Simulation summary

| compound | symmetry | system | theory | result | expt. |
|---|---|---|---|---|---|
| Zn2Ga2O5 | Cmcm | - | r²SCAN | calculated band gap 1.59 eV | - |
| BiMoO4 | Pna2_1 | - | r2SCAN+U | calculated least direct gap 1.16 eV | - |
| PtSnO4(CO2) | Pmn2_1 | ISPIN = 1 | r2SCAN+rVV10 | volume 12.0 Å³/atom | - |
| CoSnF4 | P2_1/c | - | r2SCAN+U+rVV10 | density 4.92 g/cm³; energy above competing phases 42 meV/atom | - |
| B1 SrSe | - | - | r²SCAN | calculated least direct gap 3.25 eV | smallest direct gap 4.47 eV (NaCl structure, 2 K, at X) |
| FeCoAs | F-43m | - | r²SCAN | bulk modulus 167 GPa | - |
| BaPt5In2 | I4/mmm | - | r²SCAN | formation energy -0.38 eV/atom | - |
| PdBe | P2_13 | - | r²SCAN | shear modulus 39 GPa; Young's modulus 108 GPa | - |
| CuGeO3 | Pbcm | - | r2SCAN+U | largest atomic moment 0.71 μB; magnetisation 0.00 T; lead of parallel spins over the best other order -0.7 meV per magnetic atom | - |
| Zn3SnSe5 | R3m | - | r2SCAN+rVV10 | calculated band gap 0.83 eV | - |
| Ti3O5 | C2/c | - | HSE06 | mean altermagnetic splitting in HSE06 0.096 eV | - |
| MgGeO3 | R3c | - | r²SCAN | shear modulus 119 GPa; Young's modulus 300 GPa | - |
| CoAl2Si | C2/m | - | r²SCAN | volume 13.3 Å³/atom | - |
| VCoSi(013) slab | Pnma | - | r²SCAN | surface energy 2.67 J/m2 | - |
| Li2Fe3O5 | C2/m | - | r2SCAN+U | density 4.73 g/cm³; energy above competing phases 22 meV/atom | - |
| MnFeAs | Cmc2_1 | - | r²SCAN | volume 14.8 Å³/atom | MnFeAs (P4/nmm): volume 14.00 Å³/atom (diffraction) |
| Ca4MgIr3O14 | R-3m | - | r²SCAN | formation energy -1.90 eV/atom | - |
| BiAuSc2O6 | Cm | - | r2SCAN+rVV10 | formation energy -2.35 eV/atom | - |
| SrCuS2O6 | P-1 | - | r²SCAN | volume 13.5 Å³/atom | - |
| Ti2Zn3Sn | Pmmm | - | r²SCAN | density 7.06 g/cm³; cohesive energy 3.09 eV/atom; states at Fermi level 0.459 per eV per atom | - |
| NbVMn6(110) slab | P4/mmm | - | r²SCAN | surface energy 1.85 J/m2 | - |
| FeMo2O4 | Ima2 | - | r²SCAN | shear modulus 67 GPa; Young's modulus 179 GPa | - |
| Mn4BeAlB4 | I-4m2 | - | r²SCAN | formation energy -0.35 eV/atom | - |
| BaLaGe3 | I-42d | - | r²SCAN | calculated band gap 0.00 eV | - |
| Sr2Au2BiAs | Pmma | - | r2SCAN+rVV10 | shear modulus 32 GPa; Young's modulus 80 GPa | - |
| Y2Pt2Te5 | P-1 | - | r2SCAN+rVV10 | density 7.45 g/cm³; energy above competing phases 99 meV/atom; cohesive energy 4.73 eV/atom; states at Fermi level 0.22 per eV per atom | - |
| InRuO4 | Cmmm | - | r²SCAN | calculated band gap 0.52 eV | - |
| NiCoSnS4 | P3m1 | - | r2SCAN+rVV10 | largest atomic moment 1.73 μB; magnetisation 0.00 T; size of the spin polarisation at Fermi level 0.00 %; lead of parallel spins over the best other order -100 meV per magnetic atom | - |
| CaAl2F8 | P2_1/m | - | PBEsol | density 3.26 g/cm³; energy above competing phases 35 meV/atom | - |
| W3Ni | Pm-3n | - | r²SCAN | volume 14.6 Å³/atom | - |
| Mn2Ti3N5 | P4/mmm | - | r²SCAN | formation energy -1.40 eV/atom | - |
| Mn9FeZnAl4B10(013) slab | Amm2 | - | PBEsol | surface energy 2.77 J/m2 | - |